Computed values

formula & space group & system & theory & remark & highest phonon wavenumber at q = 0 (without LO–TO splitting) [1/cm] & measured \\
\hline
Co$_3$Ge$_2$Pt$_2$Si$_3$ & P3m1, #156 & - & SevenNet-0 (machine-learned potential) & without LO-TO splitting & 344 & - \\
CuNa$_2$NbO$_4$ & P$\bar{6}$m2, #187 & - & MACE-MPA-0 (machine-learned potential) & without LO-TO splitting & 765 & - \\
CGe$_2$Si & P$\bar{6}$m2, #187 & - & GFN1-xTB (tight binding) & without LO-TO splitting & 551 & - \\
ordered Sn$_{0.2}$Si$_{0.3}$Ge$_{0.5}$ & R3m, #160 & - & GFN1-xTB (tight binding) & without LO-TO splitting & 348 & - \\
ordered Hf$_{0.5}$Ti$_{0.5}$S$_2$ & P$\bar{3}$m1, #164 & +2% (0001) biaxial strain & PET-OMat-S+D3(BJ) (machine-learned potential) & without LO-TO splitting & 341 & - \\
Hf$_2$S$_6$Zr & P$\bar{3}$m1, #164 & +1.5% [1$\bar{1}$00] uniaxial strain, lateral dimensions fixed & r2SCAN+D3(BJ) & without LO-TO splitting & 349 & - \\
AlIn$_4$N$_6$Sc & P3m1, #156 & at 20 GPa & PET-OMat-S (machine-learned potential) & without LO-TO splitting & 819 & - \\
tetragonal perovskite BaO$_3$Ti & - & - & rigid-ion Morse (force field) & doubtful; without LO-TO splitting & 644 & highest zone-centre phonon 515 cm⁻¹ (single crystal, Raman) \\
F$_6$InNa$_3$ & Fm$\bar{3}$m, #225 & - & MACE-MPA-0+D3(BJ) (machine-learned potential) & without LO-TO splitting & 534 & - \\
Ga$_4$Ni$_3$Pt & Cmmm, #65 & - & PBEsol & without LO-TO splitting & 252 & - \\
AuIn$_2$Sb$_2$ & Aea2, #41 & - & MACE-MPA-0 (machine-learned potential) & without LO-TO splitting & 123 & - \\
ordered CdS$_{0.5}$Se$_{0.5}$ & P4/mmm, #123 & uniaxially strained by -0.8% along [001] & r2SCAN+D4 & without LO-TO splitting & 217 & - \\
awaruite (FeNi$_3$) & - & - & MACE-MPA-0 (machine-learned potential) & without LO-TO splitting & 268 & - \\
AlNaSi & P4/nmm, #129 & +1% (110) biaxial strain & PBE & without LO-TO splitting & 391 & - \\
ZrSnS4 & P2/m & +2% uniaxial strain along [001], other dimensions held & PBE+D3(BJ) & without LO-TO splitting & 322 & - \\
KLaO$_6$Ru$_2$ & Amm2, #38 & +4.5% (001) biaxial strain & PBEsol & without LO-TO splitting & 629 & - \\
AlRu & P$\bar{6}$m2, #187 & - & PBEsol & without LO-TO splitting & 393 & - \\
corundum-type In$_2$O$_3$ & - & - & PBEsol & without LO-TO splitting & 589 & highest zone-centre phonon 590 cm⁻¹ (the highest Raman-active mode, of Eg symmetry, at room temperature, by Raman scattering, on a powder) \\
WC-type NNb & P$\bar{6}$m2, #187 & - & PBEsol & without LO-TO splitting & 548 & - \\
CoCu & Pmmn, #59 & - & PBEsol & without LO-TO splitting & 277 & - \\
AlB$_3$N$_2$Sb$_2$ & P3m1, #156 & - & SevenNet-0 (machine-learned potential) & without LO-TO splitting & 1130 & - \\
AgCu & P4/mmm, #123 & - & PET-OMAD-S (machine-learned potential) & without LO-TO splitting & 209 & - \\
CuAu-ordered GaSb$_{0.5}$As$_{0.5}$ & P$\bar{4}$m2, #115 & +0.5% (001) biaxial strain & PET-OMat-S (machine-learned potential) & without LO-TO splitting & 229 & - \\
GaAlSbBi & P3m1 & -0.75% biaxial strain in the (0001) plane & PET-OMat-S (machine-learned potential) & without LO-TO splitting & 295 & - \\
InN$_2$Y & P4/mmm, #123 & - & LDA & without LO-TO splitting & 477 & - \\
1T-HfSe$_2$ & P$\bar{3}$m1, #164 & - & r2SCAN+rVV10 & without LO-TO splitting & 222 & - \\
BiPtY & F$\bar{4}$3m, #216 & uniaxially strained by -0.8% along [001] & LDA & without LO-TO splitting & 172 & - \\
α-O$_3$W & P4/nmm, #129 & +0.8% (001) biaxial strain & PET-MAD-S 1.6 (machine-learned potential) & without LO-TO splitting & 993 & - \\
ordered Mg$_{0.25}$Cd$_{0.5}$Zn$_{0.25}$S & P3m1, #156 & - & PET-MAD-S 1.6 (machine-learned potential) & without LO-TO splitting & 382 & - \\
Al2SeS & - & sheet & LDA & without LO-TO splitting & 479 & - \\
CdMgTe$_3$Zn & P3m1, #156 & - & SevenNet-l3i5 (machine-learned potential) & without LO-TO splitting & 243 & - \\
ordered NaTa$_{0.5}$Nb$_{0.5}$O$_3$ & Amm2, #38 & - & revPBE & without LO-TO splitting & 871 & - \\